{"compound": "chalcopyrite ZnSiP2", "method": "RPBE", "cell volume per atom [A^3/atom]": 19.8}
{"compound": "chalcopyrite CuInTe2", "method": "HSE06+D3", "formation energy [eV/atom]": -0.33, "expt.": "formation enthalpy = -107.1 kJ/mol"}
{"compound": "Cu2ZnSnSe4", "space_group": "I-42m", "method": "r²SCANh", "cell volume per atom [A^3/atom]": 23.0, "expt.": "volume = 22.93 Å³/atom (diffraction)"}
{"compound": "hexagonal Mn5Si3", "space_group": "P63/mcm", "method": "rVV10", "spin magnetic moment of Mn [μB]": 2.34, "expt.": "ordered moment = 2.3 μB (for Mn, the largest of the sites' moments)"}
{"compound": "Ti3AlC2 MAX phase", "method": "PBEsol, harmonic, on the crystal relaxed again in that", "remark": "without LO-TO splitting", "highest Γ-point phonon frequency [cm^-1]": 673, "expt.": "highest zone-centre phonon = 663 cm⁻¹ (by Raman scattering)"}
{"compound": "In2BP3O12", "space_group": "#176", "method": "BEEF-vdW", "cell length a [angstrom]": 8.294, "lattice constant c [angstrom]": 7.914, "expt.": "a = 8.17, c = 7.737 Å (293 K, diffraction)"}
{"compound": "TiP-type MoC", "method": "AM05", "elastic stiffness coefficient c33 [GPa]": 510, "elastic stiffness coefficient c44 [GPa]": 194, "elastic stiffness coefficient c66 [GPa]": 187}
{"compound": "Tl-2212 (Tl2Ba2CaCu2O8)", "method": "revPBE", "spin magnetic moment of Cu [μB]": 0.00}
{"compound": "β-FeB", "method": "optB86b-vdW", "B_0 [GPa]": 296, "expt.": "bulk modulus = 248 GPa (powder, X-ray diffraction in a diamond anvil cell to 24 GPa)"}
{"compound": "Fe2CoGa", "space_group": "#216", "method": "optB86b-vdW", "cell length a [angstrom]": 5.679}
{"compound": "double perovskite Cs2NaFeCl6", "space_group": "Fm-3m", "method": "revPBE+D3", "formation energy [eV/atom]": -1.68}
{"compound": "natisite-type Li2TiGeO5", "method": "PBEsol", "formation energy [eV/atom]": -2.38}
{"compound": "hexagonal close-packed Ti", "method": "revTPSS", "v_L [km s⁻¹]": 6.38, "transverse acoustic velocity [km s⁻¹]": 3.34, "T_D [K]": 433, "expt.": "longitudinal speed of sound = 6260 m/s (hcp), transverse speed of sound = 3.12 km/s (at room temperature), Debye temperature = 415 K (α, A3)"}
{"compound": "NbRh3", "space_group": "#221", "method": "LAK", "G (polycrystalline average) [GPa]": 138, "isotropic Young's modulus [GPa]": 346, "Poisson's ratio of a randomly oriented polycrystal": 0.252, "elastic stiffness coefficient c11 [GPa]": 369, "elastic stiffness coefficient c12 [GPa]": 165, "elastic stiffness coefficient c13 [GPa]": 165}
{"compound": "NaVSi2O6", "space_group": "#15", "method": "RPBE", "spin magnetic moment of V [μB]": 1.49}
{"compound": "zincblende CuI", "system": "geometry optimized at the r²SCAN+rVV10 level", "method": "r²SCAN", "electronic part of the relative permittivity (ε_el)": 5.76, "expt.": "electronic permittivity = 5.5 (optical dielectric constant)"}